Formula, Symmetry, System, Theory, Result, lab value
Mn4 P3, C2/m, at 12 gigapascals, r2SCAN, a 12.61 Å; lattice constant b 3.100 Å; lattice parameter c 8.443 Å; theoretical density 6.386 g/cm3; nearest-neighbor distance averaged over all atoms 2.233 Å; shortest bond length from Mn to its first coordination sphere 2.167 Å, -
Ag1 Ga1 Ni1 Sc1, P6_3mc, -, r2SCAN, a 4.217 Å; lattice parameter c 8.491 Å; theoretical density 7.144 g/cm3; nearest-neighbor distance averaged over all atoms 2.597 Å; minimum pair distance r_min around Ag sites 2.684 Å, -
Ag1 Bi4 Cu2, R-3m, at 6 gigapascals, r2SCAN, a 4.465 Å; lattice parameter c 27.80 Å; theoretical density 11.11 g/cm3; nearest-neighbor distance averaged over all atoms 2.746 Å; shortest bond length from Bi to its first coordination sphere 2.759 Å; longest Bi bond length in the first coordination shell 3.414 Å, -
Ti5ZnGa2, I4/mmm, -, r2SCAN, a 4.000 Å; lattice parameter c 15.81 Å; theoretical density 5.831 g/cm3; nearest-neighbor distance averaged over all atoms 2.788 Å, -
Al2 O6 Te1, P-31m, (11-20) plane strained biaxially by -1.5%, HSE06, a 4.710 Å; lattice parameter c 4.163 Å; theoretical density 5.692 g/cm3; nearest-neighbor distance averaged over all atoms 1.868 Å; shortest bond length from Al to its first coordination sphere 1.861 Å; longest Al bond length in the first coordination shell 1.891 Å, -
trirutile NiTa2O6, -, -, r2SCAN, a 4.731 Å; lattice parameter c 9.103 Å; theoretical density 8.421 g/cm3; nearest-neighbor distance averaged over all atoms 1.990 Å, "a = 4.722, c = 9.15 Å (tri-rutile, powder, diffraction)"
antifluorite Mg2C, -, uniaxially strained by +2% along [111], HSE06, a 5.431 Å; theoretical density 2.515 g/cm3; nearest-neighbor distance averaged over all atoms 2.337 Å; shortest bond length from C to its first coordination sphere 2.337 Å; longest C bond length in the first coordination shell 2.394 Å; average transverse strain -0.482 %, "unstrained Mg2C (cubic, Fm-3m): density = 2.503 g/cm³"
HfTiNbSn, P4mm, -, r2SCAN, a 3.515 Å; lattice parameter c 6.317 Å; theoretical density 9.320 g/cm3; nearest-neighbor distance averaged over all atoms 2.904 Å, -
Ti7 W5, Cmmm, -, r2SCAN, a 6.436 Å; lattice constant b 19.14 Å; lattice parameter c 3.201 Å; theoretical density 10.57 g/cm3; nearest-neighbor distance averaged over all atoms 2.720 Å; shortest bond length from Ti to its first coordination sphere 2.680 Å, -
Co5 Mo1 Ru1 W1, C2, uniaxially strained by -0.8% along [010], r2SCAN, a 9.695 Å; lattice constant b 8.833 Å; lattice parameter c 6.586 Å; theoretical density 12.01 g/cm3; nearest-neighbor distance averaged over all atoms 2.486 Å; shortest bond length from Ru to its first coordination sphere 2.477 Å, -
Bi1 Cu2 La1 O2 Te2, Cmm2, -, r2SCAN, a 5.801 Å; lattice constant b 17.44 Å; lattice parameter c 9.511 Å; theoretical density 7.894 g/cm3; nearest-neighbor distance averaged over all atoms 2.490 Å, -
C3H9In, P4_2/n, at 1.5 gigapascals, rVV10, a 12.50 Å; lattice parameter c 5.943 Å; theoretical density 2.287 g/cm3; nearest-neighbor distance averaged over all atoms 1.179 Å; shortest bond length from H to its first coordination sphere 1.092 Å; longest H bond length in the first coordination shell 1.098 Å, "C3H9In (P42/n) at ambient pressure: a = 13.045, c = 6.278 Å (100 K, diffraction)"